Q: What does RPBE give for CsCl-type MnHg (Pm-3m)?
A: The volume per atom is 18.9 Å3/atom.
Experimentally, it has a volume of 18.38 Å³/atom (diffraction).

Task: estimate the GFN1-xTB (tight binding) result for W₃SnS₈ (Imm2).
Answer: volume per atom 17.7 Å3/atom

Task: estimate the PBEsol result for La₂Ni₂I (P-6m2).
Answer: volume per atom 24.9 Å3/atom

Task: estimate the PBEsol result for ordered Sc₀.₅Ga₀.₅N (R-3m) (at 12 GPa).
Answer: volume per atom 9.8 Å3/atom

Task: estimate the PBEsol result for MgCo₆Ge₆ (P6/mmm) (biaxial ε∥ = -3%, (0001) plane).
Answer: volume per atom 12.1 Å3/atom
Experiment gives unstrained MgCo6Ge6 (P6/mmm) a volume of 13.27 Å³/atom (diffraction).

Q: What does GFN1-xTB (tight binding) give for In5P2As3 (R3m)?
A: The volume per atom is 27.4 Å3/atom.

Q: What does r2SCAN give for CSi₃ (R3m)?
A: The volume per atom is 14.7 Å3/atom.

Q: What does PW91 give for Ag₅CuSn₂ (Pmm2)?
A: The volume per atom is 18.8 Å3/atom.

Task: estimate the PBEsol result for AuScO₂ (P6₃/mmc) (biaxial ε∥ = +1.5%, (0001) plane).
Answer: volume per atom 13.8 Å3/atom

Q: What does PET-MAD-S 1.6 (machine-learned potential) give for hafnium oxide (P4₂/nmc)?
A: The volume per atom is 11.1 Å3/atom.
In the lab, HfO2 (P21/c) shows a volume of 11.53 Å³/atom (diffraction).

Q: What does PBE give for beta-MnAu?
A: The volume per atom is 16.5 Å3/atom.

Task: estimate the PBE result for L10 PdPt.
Answer: volume per atom 15.4 Å3/atom

Q: What does PBEsol give for ordered InP₀.₅As₀.₅ (Pmn2₁)?
A: The volume per atom is 26.7 Å3/atom.

Task: estimate the PBE result for KCuO (F-43m).
Answer: volume per atom 16.7 Å3/atom
In the lab, KCuO (I-4m2) shows a volume of 19.82 Å³/atom (diffraction).

Q: What does AM05 give for palladium monosilicide (P2₁3)?
A: The volume per atom is 13.9 Å3/atom.
In the lab, PdSi (Pnma) shows a volume of 14.51 Å³/atom (diffraction).

Q: What does r2SCAN give for scandium tantalate (P-4m2)?
A: The volume per atom is 10.6 Å3/atom.

Q: What does PET-OMat-S (machine-learned potential) give for LaBi₂ (Cmce) (biaxial ε∥ = -1%, (010) plane)?
A: The volume per atom is 33.0 Å3/atom.

Task: estimate the PBE result for tetragonal Nb₅Ge₃ (biaxial ε∥ = -1.5%, (110) plane).
Answer: volume per atom 16.6 Å3/atom

Q: What does PET-OMat-S (machine-learned potential) give for ZnV2O6 (C2) (+1% uniaxial strain along [001])?
A: The volume per atom is 14.6 Å3/atom.
As measured, unstrained ZnV2O6 (C2) has a volume of 11.07 Å³/atom (diffraction).

Q: What does PBE+D3(BJ) give for ordered W₀.₅Mo₀.₅Te₂ (Pm)?
A: The volume per atom is 24.3 Å3/atom.

Task: estimate the PBE result for ordered NiSe₀.₅S₀.₅ (P-6m2) (under uniaxial strain of +3% in the [1-100] direction).
Answer: volume per atom 14.5 Å3/atom

Q: What does MACE-MPA-0 (machine-learned potential) give for KAuBrI (R3m) (at 1.5 GPa)?
A: The volume per atom is 33.0 Å3/atom.

Task: estimate the PBEsol result for WMoGeSi3 (Cm) (+4.5% uniaxial strain along [100]).
Answer: volume per atom 14.1 Å3/atom

Task: estimate the SevenNet-l3i5 (machine-learned potential) result for cubic strontium manganite (remark: not the ground state).
Answer: volume per atom 11.7 Å3/atom
Experiment gives SrMnO3 (P63/mmc) a volume of 11.64 Å³/atom (diffraction).